Sr₂ScAuO₆ [Fm3̄m] was studied in r2SCAN meta-GGA, where its a-axis length equals 8.050 Å, its crystallographic density D_x equals 6.533 g/cm^3 and its mean nearest-neighbour distance equals 2.157 Å. Fe₄CoPd₂Ni [I4/mmm] (under biaxial strain of +2.4% in the (001) plane, other dimensions fixed) was studied in HSE06 hybrid DFT, where its net spin moment equals 2.00 μB per atom. KSeO₄ [P1̄] (uniaxial strain ∥ [100]: +1.5%) was studied in GGA-PBEsol, where its calculated min. direct gap equals 3.159 eV. CAuClSe [Cmcm] ((010) in-plane biaxial strain of -0.5%) was studied in TASK, where its conduction-band effective mass equals 1.00 m_0. Pb2STe [R3m] (+0.5% biaxial strain in the (0001) plane) was studied in SevenNet-l3i5 (machine-learned potential), where its cell volume per atom equals 31.2 Å³ per atom. Sc₄AsSe₃ [Cmmm] was studied in r2SCAN meta-GGA, where its a-axis length equals 7.766 Å, its lattice constant b equals 10.96 Å, its unit cell dimension c equals 3.863 Å, its crystallographic density D_x equals 4.965 g/cm^3, its mean nearest-neighbour distance equals 2.700 Å and its shortest Se nearest-neighbour distance equals 2.740 Å. Within r2SCAN meta-GGA, Sr₂PtAl [R3m] ((0001) in-plane biaxial strain of -1.2%) is found to have an ε_⊥ (normal to the (0001) plane) of 0.905 %. Within GGA-PBEsol, Pb₃Zn₃SeTe₅ [Cm] (constrained to the Pb₃Cd₃SeTe₅ lattice) is found to have a mean nearest-neighbour distance of 2.699 Å and a d_avg (Zn site to first-shell neighbours) of 2.831 Å. Within PET-OMat-S (machine-learned potential), Fe₁₄CoIn [Cmmm] is found to have a G_H of 70.13 GPa, a Hill-averaged Young's modulus of 180.2 GPa, an isotropic Poisson ratio (VRH) of 0.285, a polycrystalline longitudinal sound velocity of 5.334 km/s, an aggregate shear-wave velocity V_S of 2.924 km/s and an elastic-constant Debye temperature T_D of 422.9 K. Within TM, Ba₂CoOsO₆ [Fm3̄m] is found to have a net spin moment of 0.42 μB per atom. Within r2SCAN meta-GGA, W₄Pd [Fmmm] is found to have a crystallographic density D_x of 17.79 g/cm^3, a mean nearest-neighbour distance of 2.724 Å, an a-axis length of 3.216 Å, a lattice constant b of 4.401 Å, a unit cell dimension c of 22.20 Å and an average nearest-neighbor distance at the 14-coordinate W site of 2.917 Å. Within r2SCAN meta-GGA, CaMgAsO₄F [C2/c] is found to have a cell volume per atom of 12.2 Å³ per atom. As measured, it has a volume of 12.11 Å³/atom (diffraction). CeLi₂Zn₃ [P6/mmm] was studied in GGA-PBEsol, where its spin polarization near E_F equals 55.90 % and its highest spin magnetic moment among all atomic sites equals 0.741 Bohr magnetons. Within BEEF-vdW, HfTiVSe₆ [Cm] (uniaxial strain ∥ [010]: -1.5%) is found to have a calculated E_g of 0.00 eV. Within SevenNet-l3i5 (machine-learned potential), Ta₅Mn [Cmmm] ((001) in-plane biaxial strain of -3%) is found to have a cell volume per atom of 17.0 Å³ per atom. Within r²SCAN+D4, C8H9FN2O3 [P-1] is found to have an E_form of -0.47 eV/atom. Within PET-OMAD-S (machine-learned potential), Al3N2As [I-4m2] (+1.5% biaxial strain in the (001) plane) is found to have an E_strain of 2.600 meV/atom and an average in-plane stress (tensile positive) of 1.944 GPa. Within GGA-PBEsol, Mg₆S₅Se [R3m] is found to have a harmonic average of the effective mass of holes over crystal directions of 0.706 m_0. Within PET-OMat-S (machine-learned potential), MnRu₅Si₄ [P4/mmm] (remark: not the ground state) is found to have a compression modulus of 224 GPa. AuIn₂ [Fm3̄m] ((110) in-plane biaxial strain of +1.5%) was studied in PET-MAD-S 1.6 (machine-learned potential), where its cell volume per atom equals 23.9 Å³ per atom. Experiment gives unstrained AuIn2 (Fm-3m) a volume of 22.91 Å³/atom (diffraction). NbMoCo [Cm] was studied in rev-vdW-DF2, where its DOS within ~0.4 eV of E_F equals 1.050 states/eV per atom. LiLuNiGe [F4̄3m] was studied in GGA-PBEsol, where its cell volume per atom equals 14.4 Å³ per atom. Within r2SCAN meta-GGA, Sc₆NiZn₅ [Immm] is found to have an E_form of -0.43 eV/atom. Within r²SCAN+D3(BJ), xenon (Xe) [P6₃/mmc] (under biaxial strain of -3.6% in the (0001) plane, other dimensions fixed) is found to have an E_strain of 4.729 meV/atom and an average in-plane stress (tensile positive) of -0.396 GPa. Within AM05, Ba₄TiRu₃O₁₂ [R3̄m] (at 2.5 GPa) is found to have a DOS within ~0.4 eV of E_F of 0.474 states/eV per atom, a spin polarization near E_F of -11.35 % and a highest spin magnetic moment among all atomic sites of 0.665 Bohr magnetons. Within r2SCAN meta-GGA, hafnium(IV) nitride (Hf₃N₄) [C2/m] is found to have an a-axis length of 10.54 Å, a lattice constant b of 3.192 Å, a unit cell dimension c of 5.615 Å, a crystallographic density D_x of 10.79 g/cm^3, a mean nearest-neighbour distance of 2.143 Å and a lattice angle β of the conventional cell of 105.5 degrees. In experiments on Hf3N4 (cubic (c-Hf3N4), I-43d), the density is 13.06 g/cm³. Pd₅AuAgIn₅ [Cm] ((100) in-plane biaxial strain of +0.5%) was studied in r2SCAN meta-GGA, where its a-axis length equals 9.598 Å, its lattice constant b equals 5.673 Å, its unit cell dimension c equals 9.116 Å, its crystallographic density D_x equals 9.442 g/cm^3, its mean nearest-neighbour distance equals 2.761 Å and its shortest Pd nearest-neighbour distance equals 2.736 Å. Fe₈PtNi [P3m1] was studied in PET-OMat-S (machine-learned potential), where its G_H equals 68.28 GPa, its Hill-averaged Young's modulus equals 178.9 GPa, its C11 equals 318.5 GPa, its C12 equals 151.6 GPa, its C13 equals 55.42 GPa and its C33 equals 275.4 GPa. Within r²SCAN+D3(BJ), C6H15Cl3CuN2O [Pna21] (at 1.5 GPa) is found to have a highest spin magnetic moment among all atomic sites of 0.629 Bohr magnetons. V₇Si [I4/mmm] was studied in r2SCAN meta-GGA, where its DOS within ~0.2 eV of E_F equals 1.285 states/eV per atom. C₇H₈N₄S [P2₁] was studied in HSE06+D3(BJ), where its cell volume per atom equals 10.1 Å³ per atom. In the lab, C7H8N4S (P21) shows a volume of 10.49 Å³/atom (296 K, diffraction). Within HSE06 hybrid DFT, Y₂SiCrO₈ [I4̄] (at 6 GPa) is found to have an energy at which optical absorption first reaches 10 per micrometre of 2.292 eV, a reflectance at 589 nm of 21.50 %, a refractive index n (λ = 589 nm) of 2.725, an extinction coefficient at 589 nm of 0.096, a refractive index n (λ = 193 nm) of 1.935 and an extinction coefficient at 193 nm of 0.743.